DFT results

compound	symmetry	theory	result	measured
orthorhombic TaNCl$_{2}$	Imm2, orthorhombic	r2SCAN+rVV10	lowest optical vibration 65 cm⁻¹; highest vibration at Γ, with the longitudinal shift 930 cm⁻¹	-
tetragonal CsMnSb	P4/nmm, tetragonal	r2SCAN+rVV10	density-of-states mass of the electrons 0.53 mₑ; electron mass in the lightest direction 0.38 mₑ; electron mass in the heaviest direction 1.15 mₑ; electrons' distance to the next band at their edge 0.28 eV; density-of-states mass of the holes 2.45 mₑ; hole mass in the lightest direction 0.57 mₑ	-
rhombohedral K$_{2}$Au$_{5}$P$_{2}$	R-3m, rhombohedral	r²SCAN	density 7.86 g/cm³; cohesive energy 3.04 eV/atom; states at Fermi level 0.504 per eV per atom	-
tetragonal TiCrH$_{4}$	P4/mmm, tetragonal	r²SCAN	net moment 0.44 μB/atom	-
tetragonal LiSr$_{2}$CuH$_{6}$	P4/mmm, tetragonal	r²SCAN	density 3.89 g/cm³; energy above competing phases 23 meV/atom; cohesive energy 2.80 eV/atom	-
monoclinic RbAuBr$_{2}$Cl	C2/m, monoclinic	r2SCAN+rVV10	energy of formation -1.06 eV/atom	-
trigonal CaGaSnH	P3m1, trigonal	r2SCAN with spin-orbit coupling	spin splitting at the valence edge in r2SCAN 0.000 meV; Rashba coefficient of the valence edge in r2SCAN 0.01 eV Å; spin splitting at the conduction edge in r2SCAN 15 meV; valley splitting of the valence edge in r2SCAN 0.000 meV	-
cubic LiCaF$_{3}$	Pm-3m, cubic	r²SCAN	volume 10.1 Å³/atom	-
Ca2ScTaO6	P21/c	DD-r2SCANH with spin-orbit coupling	calculated band gap 6.34 eV	-
cubic LiHfRh$_{2}$	Fm-3m, cubic	PBEsol	logarithmic mean energy of the phonons that couple 15.2 meV; product of λ and the phonons' mean square energy 67 meV²	-
monoclinic La$_{2}$Ni$_{2}$I	P2$_{1}$/m, monoclinic	phonons alone in PBEsol, at 300 K	mean free path of electrons at 300 K 2.7 nm	-
α-Cs$_{3}$Sb$_{2}$Cl$_{9}$	P-3m1, trigonal	HSE06	calculated band gap 2.90 eV	optical gap 2.86 eV (295 K, UV-vis absorption)
hexagonal CaGa$_{2}$N$_{2}$	P-6m2, hexagonal	HSE06	calculated least direct gap 2.18 eV; density 5.24 g/cm³; energy above competing phases 44 meV/atom	-
orthorhombic CaNiIn$_{4}$	Cmcm, orthorhombic	r²SCAN	net moment 0.00 μB/atom	-
monoclinic NbWO$_{5}$Cl	Pm, monoclinic	r2SCAN+rVV10	calculated least direct gap 2.68 eV	-
orthorhombic KAuSe	Cmcm, orthorhombic	r2SCAN, of the electrons alone, at long wavelengths	birefringence 0.529	-
CaTa4O11	P6322	r²SCAN	electronic permittivity by r2SCAN 4.74	-
trigonal LiYSe$_{2}$	P3m1, trigonal	an independent-particle absorption spectrum (r2SCAN+rVV10, shifted to HSE06's gap)	electronic permittivity by independent particles 5.77; long-wave birefringence by independent particles 0.100; long-wave refractive index by independent particles 2.40; spread of the onset of absorption between polarisations 0.25 eV; calculated height of the onset of absorption above the band gap 2.11 eV	-
tetragonal LiAl$_{2}$SbSe$_{2}$	I-4m2, tetragonal	r2SCAN+rVV10	mean electron mass 0.26 m_e	-
Rb6Cd8O11	C2/c	r²SCAN	volume 19.0 Å³/atom	-
rhombohedral Sr$_{2}$CuSbBr$_{2}$	R3m, rhombohedral	r2SCAN+rVV10	calculated Kane energy of the transition across the least direct gap 7.84 eV	-
rhombohedral Ba$_{3}$La$_{9}$AsSe$_{15}$	R3, rhombohedral	r²SCAN	electronic permittivity 8.07	-
orthorhombic GePS	Cmcm, orthorhombic	r²SCAN	energy of formation -0.12 eV/atom	-
CsBa3Ge4	Pmm2	r²SCAN	energy of formation -0.55 eV/atom	-